Calculated properties

ZrPtS₂Se₂, nanosheet, in-plane ε_xx = ε_yy = +1.5% / GLLB-SC / electron band mass: 0.40 m0
rhombohedral KSbO₂ (space group R3̄m) / DFT-r2SCAN / min. optical phonon freq. at Γ (imag. as negative): -205.6 1/cm
tetragonal BaSr₂Nb₃O₉ (space group P4/mmm) / DFT-PBEsol / ρ_calc: 6.190 g/cm3 / nearest-neighbor distance averaged over all atoms: 2.177 angstrom / cell parameter a: 4.037 angstrom / unit-cell parameter c: 12.11 angstrom / avg. NN distance at the Nb site (6 neighbors): 2.018 angstrom
3R-GaSe, (0001) in-plane biaxial strain of -0.75% / rVV10 (remark: without LO-TO splitting) / highest phonon wavenumber at q = 0 (without LO–TO splitting): 290 1/cm [measured: unstrained GaSe (γ, R3m): highest zone-centre phonon 307.4 cm⁻¹ (single crystal, 298 K, A1 mode, Raman scattering)]
trigonal Si₅C₃Ge₂ (space group P3m1) / WC / formation energy: 0.12 eV atom⁻¹
monoclinic Ti₂NbVO₈ (space group C2/m), at a pressure of 6 GPa / CHGNet 0.3.0 (machine-learned potential) / volume: 10.8 A^3/atom
tetragonal Ge₄Sn (space group I4̄m2) / PET-OMat-S (machine-learned potential) / volume: 26.4 A^3/atom
hexagonal NbMo₃S₈ (space group P6̄m2), (0001) in-plane biaxial strain of -1.5% / GFN1-xTB (tight binding) (remark: doubtful: it relaxed to a cell whose proportions differ from the given one's by over 8%) / volume: 16.9 A^3/atom
orthorhombic AlGaPAs (space group Pmc2₁), +1.2% shear, axes [001] and [010] / HSE06@PBE (remark: doubtful: the k-points may have missed a band edge, or a crossing of bands) / calculated band-gap energy: 1.80 eV
trigonal Y₂Al₃BN₆ (space group P3m1) / revPBE / electron band mass: 0.35 m0
CuAl (space group Pm-3m) / PBE+D3(BJ)+SOC / electronic DOS in a window of about ±0.2 eV centered on the Fermi energy: 0.329 states/eV per atom / ⟨v_F⟩: 8.897 10⁵ m/s
orthorhombic KMnInF₆ (space group Imma) / DFT-r2SCAN / magnetization M: 0.00 μ_B/atom
ScCu2GaO4 (space group P-3m1) / MACE-MPA-0+D3(BJ) (machine-learned potential) / elastic stiffness c44: 19.93 GPa / Poisson's ratio (Voigt–Reuss–Hill average): 0.355 / longitudinal wave speed c_L in a polycrystal: 5.967 km s⁻¹ / transverse sound velocity v_t of the polycrystalline aggregate: 2.831 km s⁻¹ / θ_D from the mean sound velocity: 413.1 K
SrPdGa3 (space group Cmcm), +3% uniaxial strain along [100], other dimensions held / DFT-r2SCAN / nearest-neighbor distance averaged over all atoms: 2.691 angstrom / minimum first-shell distance around Pd: 2.538 angstrom / maximum distance from Pd to its first-shell neighbors: 2.587 angstrom
rhombohedral MgO₂ (space group R3̄m) / HSE06@PBE / calculated smallest direct gap: 4.553 eV [measured: MgO2 (Pa-3): optical gap 4.41 eV (nanostructure, UV-Vis absorption)]
rhombohedral InGa₄P₅ (space group R3m) / PET-OMat-S (machine-learned potential) / G_VRH: 43.65 GPa / E_VRH: 108.7 GPa / elastic stiffness c11: 134.4 GPa / elastic stiffness c12: 41.40 GPa / elastic stiffness c13: 34.49 GPa / elastic stiffness c33: 151.8 GPa
WMoSe4, sheet / DFT-PBE / calculated smallest direct gap: 1.449 eV
orthorhombic MgBi₂O₅ (space group Cmcm) / DFT (LDA) / electronic DOS in a window of about ±0.4 eV centered on the Fermi energy: 0.310 states/eV per atom
trigonal CuSbPCl (space group P3m1), -2.25% biaxial strain in (0001), no Poisson relaxation / PET-MAD-S 1.6+D3(BJ) (machine-learned potential) / E_strained − E_unstrained: 7.416 meV per atom / average in-plane stress (tensile positive): -2.655 GPa
Al4P3As (space group R3m) / DFT (LDA) / calculated band-gap energy: 1.23 eV
hexagonal SnWS₄ (space group P6̄m2) / PBE+D3(BJ) / min. optical phonon freq. at Γ (imag. as negative): 32.00 1/cm
zavaritskite (BiOF) / DFT-PBEsol / formation energy: -1.88 eV atom⁻¹
tetragonal CsPb₂Cl₅, at the lattice parameters of CsPb₂Br₅ / PBEsol+D3 / electron band mass: 0.76 m0
TaW3Si8 (space group C2/m), +2% uniaxial strain along [100] / DFT-PBE / volume: 14.1 A^3/atom